Relaxed structures from a DFT study of Pt on Zn's site in ZnO (P63mc)

They can include metastable forms and reference structures, such as a clean host or a free molecule. Learned potentials proposed many of the starting structures, and made any amorphous part.

A periodic cell (O36PtZn35, atomic moments summing to 1.8 μB), relaxed in r2SCAN with forces of up to 0.18 eV/Å left:
72
Lattice="9.7064 0 0 4.8532 8.406 0 0 0 10.4233" pbc="T T T"
Zn 3.312 1.842 0.003
Zn 7.947 4.682 0.064
Zn 6.471 7.255 0.065
O 9.725 1.917 1.938
O 3.247 1.861 1.974
O 6.468 1.882 1.97
O 4.811 4.666 1.97
O 8.031 4.689 2.02
O 11.318 4.705 1.969
O 6.45 7.446 2.01
O 9.7 7.477 1.97
O 12.942 7.498 1.969
Zn 8.113 0.971 2.548
Zn 1.605 0.931 2.559
Zn 4.867 0.931 2.607
Zn 3.195 3.725 2.609
Zn 6.419 3.735 2.622
Zn 9.686 3.774 2.562
Zn 4.816 6.525 2.618
Zn 8.096 6.554 2.63
Zn 11.327 6.568 2.609
O 1.621 0.932 4.545
O 8.099 0.954 4.538
O 9.695 3.756 4.545
O 4.862 0.936 4.582
O 3.211 3.737 4.583
O 6.446 3.744 4.59
O 4.831 6.537 4.585
O 8.095 6.549 4.595
O 11.324 6.554 4.586
Zn 3.237 1.864 5.193
Zn 6.484 1.874 5.201
Zn 9.721 1.889 5.16
Zn 4.828 4.673 5.213
Zn 8.076 4.673 5.196
Zn 11.303 4.684 5.206
Zn 6.459 7.472 5.183
Zn 9.71 7.481 5.232
Zn 12.938 7.505 5.204
O 9.723 1.87 7.137
O 3.237 1.852 7.172
O 6.475 1.861 7.177
O 4.815 4.656 7.186
O 8.052 4.659 7.167
O 11.29 4.672 7.188
O 6.448 7.428 7.152
O 9.691 7.465 7.205
O 12.93 7.486 7.183
Zn 1.623 0.886 7.751
Zn 4.856 0.93 7.819
Zn 8.101 0.949 7.806
Zn 3.195 3.717 7.797
Zn 6.439 3.729 7.806
Zn 9.664 3.74 7.812
Zn 4.828 6.524 7.807
Zn 8.066 6.52 7.821
Zn 11.317 6.54 7.823
O 1.915 0.59 9.721
O 4.935 0.937 9.793
O 8.165 0.99 9.78
O 3.176 3.704 9.777
O 6.395 3.736 9.781
O 9.568 3.94 9.799
O 4.821 6.499 9.784
O 8.127 6.495 9.786
O 11.361 6.576 9.796
Pt 10.171 1.969 10.149
Zn 6.543 1.884 10.421
Zn 4.775 4.638 10.42
Zn 11.296 4.708 10.418
Zn 9.712 7.471 10.412
Zn 12.976 7.53 10.418

A periodic cell (O36PtZn35, charge -1, atomic moments summing to 0.9 μB), relaxed in r2SCAN with forces of up to 0.34 eV/Å left:
72
Lattice="9.7064 0 0 4.8532 8.406 0 0 0 10.4233" pbc="T T T"
Zn 3.196 1.892 0.029
Zn 4.859 4.672 0.001
Zn 6.429 7.503 0.024
Zn 12.977 7.494 0.05
Pt 9.223 1.431 0.268
O 3.324 1.877 1.997
O 6.498 1.855 1.986
O 4.883 4.66 1.977
O 8.107 4.676 1.972
O 11.385 4.685 1.976
O 6.507 7.444 2.004
O 9.713 7.467 1.971
O 12.942 7.393 2.062
O 9.939 1.93 2.174
Zn 1.77 0.881 2.641
Zn 4.899 0.911 2.612
Zn 8.173 0.911 2.551
Zn 3.262 3.733 2.618
Zn 6.501 3.728 2.573
Zn 9.748 3.799 2.571
Zn 4.89 6.518 2.615
Zn 8.118 6.522 2.619
Zn 11.301 6.521 2.616
O 8.121 0.945 4.542
O 6.495 3.763 4.55
O 1.682 0.924 4.612
O 4.857 0.928 4.586
O 3.258 3.739 4.599
O 9.73 3.782 4.564
O 4.907 6.537 4.592
O 11.312 6.54 4.59
O 8.111 6.558 4.597
Zn 6.485 1.887 5.119
Zn 9.763 1.9 5.118
Zn 12.963 7.459 5.121
Zn 4.881 4.674 5.218
Zn 8.113 4.684 5.208
Zn 11.349 4.682 5.236
Zn 3.267 1.882 5.265
Zn 6.501 7.484 5.264
Zn 9.725 7.482 5.26
O 6.402 1.906 7.08
O 9.717 1.898 7.094
O 12.942 7.429 7.085
O 3.21 1.865 7.233
O 4.851 4.672 7.186
O 8.075 4.686 7.172
O 11.336 4.68 7.192
O 6.464 7.504 7.233
O 9.709 7.477 7.228
Zn 8.066 0.943 7.509
Zn 4.852 0.948 7.841
Zn 3.232 3.743 7.835
Zn 6.473 3.733 7.811
Zn 9.701 3.729 7.84
Zn 4.835 6.545 7.814
Zn 11.345 6.543 7.847
Zn 1.554 0.975 7.896
Zn 8.079 6.538 7.851
O 7.789 0.81 9.394
O 9.726 3.904 9.737
O 4.818 0.958 9.813
O 3.251 3.745 9.802
O 6.465 3.748 9.782
O 4.853 6.517 9.779
O 8.06 6.579 9.817
O 11.355 6.566 9.816
O 1.591 0.968 9.861
Zn 6.471 1.882 10.41
Zn 8.111 4.667 10.403
Zn 11.326 4.671 10.418
Zn 9.714 7.476 10.405
